Computed values

Task: estimate the PBE+U result for gadolinium orthovanadate (space group I4_1/amd, no. 141).
Answer: bulk modulus B0 119 GPa
In experiments on it, the bulk modulus is 114.6 GPa (powder, ultrasonic measurements).

Task: estimate the rVV10 result for beta-Bi2Mo2O9.
Answer: average volume per atom 15.2 Å3/atom
Experiment gives it a volume of 14.81 Å³/atom (diffraction).

Q: What does r2SCAN give for C15 CaAl2?
A: The C33 is 123 GPa, the C44 is 44.6 GPa and the C66 is 44.6 GPa.

Q: What does r²SCAN+D3 give for cotunnite-type SrH2 (space group Pnma)?
A: The computed energy band gap is 3.64 eV.

Task: estimate the rev-vdW-DF2 result for h-YMO (space group P6_3cm, no. 185).
Answer: magnetization M 0.27 μ_B/atom
When YMnO3 (hexagonal, P63cm) is measured, the saturation moment per atom is 0.04 μB (in a saturating field, average per Mn over oxygen-deficient strained film on Al2O3 with coexisting ferromagnetic and antiferromagnetic regions, SQUID magnetometry).

Task: estimate the B3LYP result for HoPO4 (space group I41/amd).
Answer: NAC-corrected ω_max at Γ 1180 1/cm

Q: What does r²SCAN+rVV10 give for KSb (space group P21/c)?
A: The E_f is -0.57 eV/atom.
When KSb (P21/c) is measured, the formation enthalpy is -82.42 kJ/mol (298.15 K, National Bureau of Standards selected value).

Q: What does OFR2 give for hexagonal close-packed thallium metal?
A: The bulk modulus B0 is 35 GPa.
As measured, it has a bulk modulus of 35.9 GPa (hcp).

Task: estimate the B3LYP result for ErFeO3 (space group Pnma).
Answer: a 5.604 Å, b-axis length 7.662 Å and unit-cell edge length c 5.276 Å
In the lab, ErFeO3 (Pnma) shows a = 5.252, b = 5.576, c = 7.579 Å (orthorhombic distorted perovskite, Pbnm setting, diffraction, on the paper's own axes).

Q: What does r²SCAN+rVV10 give for Fe2MnGa (space group Fm-3m)?
A: The average volume per atom is 12.6 Å3/atom.

Q: What does MS2 give for cesium tin triiodide (space group Pnma, no. 62) (remark: it relaxed far from the starting structure)?
A: The average volume per atom is 47.5 Å3/atom.
In experiments on it, the volume is 43.59 Å³/atom (300 K, diffraction).

Task: estimate the BLYP result for Th7Rh3 (space group P6_3mc, no. 186).
Answer: E_f -0.68 eV/atom
Experiment gives it a formation enthalpy of -757.3 kJ/mol (hexagonal, 298 K).

Q: What does HSE06 give for cooperite (platinum monosulfide)?
A: The E_f is -0.62 eV/atom.
In experiments on it, the formation enthalpy is -81.6 kJ/mol, or -0.423 eV/atom (cooperite).

Task: estimate the vdW-DF3-opt2 result for β-pyrochlore RbOs2O6.
Answer: sound velocity, longitudinal 5.90 km s⁻¹, transverse sound velocity 3.42 km s⁻¹ and TD 463 K
Measurements on it find a Debye temperature of 186 K (β-pyrochlore).

Q: What does HSE06 give for perovskite europium titanium oxide (space group Pm-3m, no. 221) (geometry optimized with r2SCAN)?
A: The computed smallest valence-to-conduction band separation at the same k-point is 0.62 eV.

Task: estimate the CAM-B3LYP result for monoclinic zinc tungsten oxide (geometry optimized with r2SCAN).
Answer: computed smallest valence-to-conduction band separation at the same k-point 7.52 eV